DFT results

r2SCAN gives RbHfTiN₃ (Cmcm, #63) a magnetization M of 0.00 μB/atom.
r2SCAN gives the (101̄0) surface of Hf₂GaC (P6₃/mmc, #194) (slab: large) a r2SCAN-calculated hydrogen adsorption energy ΔE_H of -0.85 eV, a r2SCAN-calculated nitrogen adsorption energy ΔE_N of -2.17 eV and a difference in adsorption energies (H minus N) at the r²SCAN level of 1.32 eV.
r²SCAN, against HSE06's band edges gives interstitial Ni in BeSnP2 (I-42d) a depth of the donor charge transition level from the CBM of 1.38 eV and a depth ΔE of the deepest defect level from the closer of Ec and Ev of 0.26 eV.
r2SCAN predicts that the (111) surface of AgCuSe2 (P42/ncm) has a γ_surf of 0.21 J/m².
r2SCAN predicts that Hf₆CoGa₂ (P6̄2m, #189) (non-spin-polarized) has a ρ_calc of 12.28 g cm⁻³, a crystal binding energy relative to isolated atoms of 5.79 eV atom⁻¹ and a density of states at the Fermi level of 1.107 per eV per atom.
In experiments on SrBi2Ta2O9 (Cmc21), the density is 8.785 g/cm³ (orthorhombic layered perovskite, theoretical density from lattice constants). r2SCAN gives Aurivillius-phase SBT (Cmc2₁, #36) a ρ_calc of 8.66 g cm⁻³, a decomposition energy (negative if stable) of -19 meV atom⁻¹ and a crystal binding energy relative to isolated atoms of 6.02 eV atom⁻¹.
r²SCAN+rVV10 predicts that NiHfTe₂ (Cmce, #64) has a mean atomic volume of 24.4 Å^3/atom.
DD-RSH-CAM, as a correction to r²SCAN gives the (100) surface of Pb₂CdTeO₆ (C2/c, #15) (remark: about 0.5 eV more on a face of like energy) a depth of the DD-RSH-CAM conduction band minimum below the vacuum level of 2.43 eV and a DD-RSH-CAM ionization potential of the most stable surface of 6.53 eV.
r²SCAN+rVV10 predicts that the (100) surface of MgZn₂Te₂S (Imm2, #44) has an IP of 5.76 eV.
r2SCAN gives Ga₄TeSe₃ (P6₃mc, #186) a lowest energy change on exchanging the positions of two dissimilar atoms of 2.48 eV.
r2SCAN predicts that a neutral Se vacancy in KPt2Se3 (P-3m1) has a vacancy-induced change in total magnetic moment of 0.00 μ_B.
r2SCAN predicts that Ti₃ZnN (Cmcm, #63) has a B0 of 160 GPa.
an estimate of Ce³⁺'s light (PBEsol ΔSCF and a learned potential's force constants, scaled to measurement) predicts that BaSrSiS4 (P21/m) has an estimated Ce³⁺ 5d→4f emission energy of 2.62 eV.
r2SCAN predicts that ScNi2 (Fd-3m) has a magnetization M of 0.00 μB/atom.
r²SCAN+rVV10 predicts that the (001) surface of α-cobalt metavanadate (C2/m, #12) has a semilocal ionization energy of 5.85 eV and a semi-local DFT electron affinity (EA) of 4.51 eV.
r2SCAN predicts that the (110) surface of epsilon-dititanium nitride has a r2SCAN molecular adsorption energy of H₂O of -1.27 eV.
r²SCAN+rVV10 gives Sc₃RuC₄ (Immm, #71) a B0 of 197 GPa.
In experiments on CuAl (C2/m), the volume is 14.03 Å³/atom (diffraction). r2SCAN gives η2-CuAl a mean atomic volume of 13.7 Å^3/atom.
vdW-DF3-opt2 predicts that Th₂C (R3̄m, #166) has a formation energy from the elements of -0.24 eV atom⁻¹.
r2SCAN predicts that Y₄CN (Imma, #74) (remark: 84% if the elements aren't told apart) has a percentage area of the main crystallographic form in the equilibrium habit of 57 %.
r²SCAN+rVV10 gives the (011̄5) surface of GaAlAsP (R3m, #160) (remark: may be polar) a γ_surf of 1.25 J/m².
r2SCAN gives Sc₃Bi₂Te (P3̄m1, #164) a magnetization M of 0.00 μB/atom.
the study of a defect (r²SCAN, against HSE06's band edges) predicts that Pd on Sc's site in Sc3Ga5O12 (Ia-3d) has a ΔEf of the defect at midgap under optimal growth conditions for its formation of 1.52 eV and a defect formation energy at mid-gap on the lowest-energy site under the most favorable growth conditions of 1.52 eV.
r²SCAN+rVV10 predicts that the (110) surface of Ba₄In₂Te₂Se₅ (P4/mbm, #127) has a γ_surf of 0.62 J/m².